DFT results

When Pt2Al3 (P-3m1) is measured, a = 4.208, c = 5.172 Å (Ni2Al3 type). According to PBEsol, trigonal Pt2Al3 (P-3m1) has a lattice parameter a of 4.200 angstrom and a c of 5.192 angstrom.

At the PBE level, a neutral Cd-on-Zn antisite in Cd3ZnS4 (P3m1) (32-atom cell, from the pure elements) shows a defect formation energy of 0.16 eV.

According to PET-OMat-S (machine-learned potential), substitutional cerium on the aluminum site (CeAl) (site 2 of 3) in rhombohedral alumina (R-3) (1/16 substitution) has a substitution energy of 1.32 eV.

At the PBEsol level, the (100) surface of orthorhombic titanium monosilicide (Cmmm) (thickness t = 5.4 Å) shows a workfunction of 3.98 eV.

At the HSE06@PBE level, the (10-10) surface of hexagonal LiBaBi (P-62m) (thickness t = 7.3 Å) shows a calculated band gap of 0.86 eV.

At the MACE-MPA-0 (machine-learned potential) level, cubic Mg3CdO4 (Pm-3m) shows a volume of 11.0 Å^3/atom.

Experiment gives GaSe (P63/mmc) a band gap of 3.0 eV (film, doped, 2 layers, 77 K, scanning tunnelling spectroscopy). According to optB86b-vdW, a two-dimensional (2D) nanosheet of beta-gallium selenide (thickness of 4 layers) has a calculated band gap of 1.08 eV.

According to LDA, monoclinic Zn2SSe (Cm) has a calculated smallest valence-to-conduction band gap at the same k-point of 1.767 eV.

According to SevenNet-l3i5 (machine-learned potential), HfZrC2 (R-3m) has a ΔE_f of -0.93 eV/atom.

At the PBE level, a neutral antimony self-interstitial (Sb_i) in triclinic SnGeSb4Te8 (P1) (relative to the pure elements, supercell of 28 atoms) shows a defect formation energy of 0.01 eV.

At the PBEsol level, the (110) surface of CoNiCu (I4mm) (3.5 Å film) shows a magnetization M of 0.80 μ_B/atom.

According to PBE, the (100) surface of tetragonal TiVO4 (I-4m2) (thickness t = 7.5 Å) has a γ_surf of 0.41 J/m2.

At the PBEsol level, the (100) surface of orthorhombic La3Pb7 (Cmmm) (thickness t = 9.5 Å) shows a γ_surf of 0.76 J/m2.

Experiment gives Mg2Ni (P6222) a formation enthalpy of -0.1367 eV/atom (calorimetry). At the MACE-MPA-0 (machine-learned potential) level, tetragonal Mg2Ni (I4/mcm) shows a ΔE_f of -0.17 eV/atom.

According to revPBE+D3(BJ), the (010) surface of orthorhombic Hg2ZnTe3 (Imm2) (thickness t = 13.7 Å) has an IP of 4.94 eV.

At the LDA level, rhombohedral InScZnO4 (R3m) shows a calculated largest gap near E_F of 1.941 eV and a calculated energy separation between the highest filled and lowest empty states of 1.941 eV.

According to PBEsol, substitutional titanium on the indium site (TiIn) (site 1 of 2) in tetragonal LiCuIn2Se4 (I-4) (dopant: Ti, 12.5%) has a lattice parameter a of 5.810 angstrom, a c of 11.71 angstrom, an average nearest-neighbor distance at the 4-coordinate dopant site of 2.460 angstrom and an atomic volume change ΔΩ/Ω_0 of -0.806 %.

According to HSE06@PBE, a two-dimensional (2D) nanosheet of triclinic lead oxalate (P-1) (1L nanosheet) has an electron affinity of 2.36 eV.

Experimentally, ZnGeN2 (Pna21) has a highest zone-centre phonon of 785.9 cm⁻¹ (single crystal, polarized micro-Raman). According to PBE, rhombohedral zinc germanium nitride (R3m) (remark: without LO-TO splitting) has a top zone-centre optical mode of 741 cm⁻¹.

At the PBEsol level, tetragonal Ga2AlPAs2 (I-4m2) shows a B_0 of 75 GPa.

At the rigid-ion Morse (force field) level, the (001) surface of orthorhombic SrSnO3 (Pnma) (11.6 Å film) (remark: doubtful) shows a γ_surf of 1.71 J/m2.

At the HSE06 level, a two-dimensional (2D) nanosheet of β-zirconium nitride chloride (thickness of 2 layers) shows an IP of 7.29 eV.

According to PBE, the (110) surface of tetragonal RuNiAl2 (P4/mmm) (thickness t = 4.2 Å) has a density of states within about 0.2 eV of the Fermi energy of 0.845 states/eV per atom.

According to PBEsol, cubic Na4MoWO8 (F-43m) has a reciprocal of the direction-averaged inverse hole effective mass of 4.629 m0.

At the PBE level, cubic Pt3Rh (Pm-3m) shows a volume of 15.2 Å^3/atom.

At the LDA level, the (110) surface of tetragonal WGeSi (I4mm) (thickness t = 4.6 Å) shows a calculated band gap of 0.00 eV.

According to PBE, the (11-20) surface of trigonal MnFeNi (P3m1) (thickness t = 6.1 Å) (remark: doubtful) has a density of states within about 0.2 eV of the Fermi energy of 1.606 states/eV per atom.

According to SevenNet-l3i5 (machine-learned potential), rhombohedral ScGaAlInO6 (R3) has a θ_D from the mean sound velocity of 568.9 K.

In experiments on W3O8 (phase not stated), the formation enthalpy is -2232.2 kJ/mol (298 K). According to PBE, orthorhombic W3O8 (Cmmm) has a ΔE_f of -2.06 eV/atom.

According to PBE, the (100) surface of monoclinic Co3Al8 (C2/m) (thickness t = 12.1 Å) has a workfunction of 4.16 eV.

At the PBEsol level, the (10-10) surface of cinnabar-type HgSe (P3121) (13.5 Å film) shows a γ_surf of 0.34 J/m2.

According to PBEsol, the (100) surface of orthorhombic InGaS2 (Pmn21) (thickness t = 7.6 Å) has a calculated band gap of 1.04 eV.